Formula & Symmetry & Functional & Result & experiment \\
\hline
InAu₄Sb₃ & Cmmm, #65 & MACE-MPA-0 (machine-learned potential) & Hill shear modulus 11.71 GPa; Hill-averaged Young's modulus 33.20 GPa; Poisson's ratio ν_H in the Hill approximation 0.418; speed of sound (longitudinal, polycrystalline) 2.745 km/s; polycrystalline shear wave velocity 1.031 km/s; elastic Debye temperature θ_D 120.9 K & - \\
Al₄Cu₅Ru & P3m1, #156 & SevenNet-l3i5 (machine-learned potential) & Hill shear modulus 39.63 GPa; Hill-averaged Young's modulus 108.0 GPa; elastic tensor component C11 206.2 GPa; elastic tensor component C12 133.8 GPa; elastic tensor component C13 86.09 GPa; elastic tensor component C33 170.2 GPa & - \\
Lu₃Si₇ & Cmmm, #65 & MACE-MPA-0 (machine-learned potential) & Hill shear modulus 46.91 GPa; Hill-averaged Young's modulus 123.6 GPa; Poisson's ratio ν_H in the Hill approximation 0.318; speed of sound (longitudinal, polycrystalline) 5.091 km/s; polycrystalline shear wave velocity 2.633 km/s; elastic Debye temperature θ_D 336.7 K & - \\
CoFeV₂Ta₄ & P4/mmm, #123 & SevenNet-0 (machine-learned potential) & Hill shear modulus 49.43 GPa; Hill-averaged Young's modulus 138.8 GPa; elastic tensor component C11 319.7 GPa; elastic tensor component C12 199.4 GPa; elastic tensor component C13 203.8 GPa; elastic tensor component C33 311.1 GPa & - \\
IrNiZr₄Ge₂Si₂ & Cm, #8 & PET-OMat-S (machine-learned potential) & Hill shear modulus 81.05 GPa; Hill-averaged Young's modulus 206.2 GPa; Poisson's ratio ν_H in the Hill approximation 0.272; speed of sound (longitudinal, polycrystalline) 5.702 km/s; polycrystalline shear wave velocity 3.191 km/s; elastic Debye temperature θ_D 410.9 K & - \\
SnS₂ & R3̄m, #166 & rev-vdW-DF2 & Hill shear modulus 21.49 GPa; Hill-averaged Young's modulus 53.22 GPa; elastic tensor component C11 121.0 GPa; elastic tensor component C12 31.47 GPa; elastic tensor component C13 12.76 GPa & - \\
Sn₆NiPd & P1̄, #2 & PET-OMat-S (machine-learned potential) & Hill shear modulus 9.63 GPa; Hill-averaged Young's modulus 27.47 GPa; Poisson's ratio ν_H in the Hill approximation 0.426; speed of sound (longitudinal, polycrystalline) 3.180 km/s; polycrystalline shear wave velocity 1.138 km/s; elastic Debye temperature θ_D 132.6 K & - \\
rock-salt CaO & Fm-3m & PET-OMat-S (machine-learned potential) & Hill shear modulus 72.17 GPa; Hill-averaged Young's modulus 177.1 GPa; elastic tensor component C11 204.1 GPa; elastic tensor component C12 59.88 GPa; elastic tensor component C44 72.22 GPa; Poisson's ratio ν_H in the Hill approximation 0.227 & shear modulus 81.2 GPa (lime, 298 K), Young's modulus 181 GPa (polycrystal, 273 K), C11 226.2 GPa (298 K, quoted from Dragoo and Spain), C12 62 GPa (200 K), C44 81 GPa (NaCl type, single crystal, 298 K, adiabatic), Poisson's ratio 0.21 (polycrystal, 298 K) \\
CrTi2HfN4 & R3m & MACE-MPA-0 (machine-learned potential) & Hill shear modulus 128.4 GPa; Hill-averaged Young's modulus 328.6 GPa; elastic tensor component C11 419.5 GPa; elastic tensor component C12 167.3 GPa; elastic tensor component C13 166.0 GPa; elastic tensor component C33 396.2 GPa & - \\
Ag₂MgSiSSe₃ & Cm, #8 & PET-OMat-S (machine-learned potential) & Hill shear modulus 15.81 GPa; Hill-averaged Young's modulus 42.90 GPa; Poisson's ratio ν_H in the Hill approximation 0.357; speed of sound (longitudinal, polycrystalline) 3.976 km/s; polycrystalline shear wave velocity 1.875 km/s; elastic Debye temperature θ_D 215.5 K & - \\
ZrHfSeS₅ & Pm, #6 & rev-vdW-DF2 & Hill shear modulus 21.48 GPa; Hill-averaged Young's modulus 54.89 GPa; Poisson's ratio ν_H in the Hill approximation 0.278; direction-averaged hole mass m_h (harmonic mean) 0.624 m_e & - \\
CoRu₃Nb₂ & R3̄m, #166 & MACE-MPA-0 (machine-learned potential) & Hill shear modulus 51.74 GPa; Hill-averaged Young's modulus 144.6 GPa; elastic tensor component C11 325.4 GPa; elastic tensor component C12 217.3 GPa; elastic tensor component C13 181.7 GPa; elastic tensor component C33 306.8 GPa & - \\